| crystal | symmetry | method | E_f [eV/atom] | expt. |
|---|---|---|---|---|
| NiAs-type PtSn | P6₃/mmc | DFT (PBEsol) | -0.59 | formation enthalpy -117.2 kJ/mol (298 K, direct calorimetry) |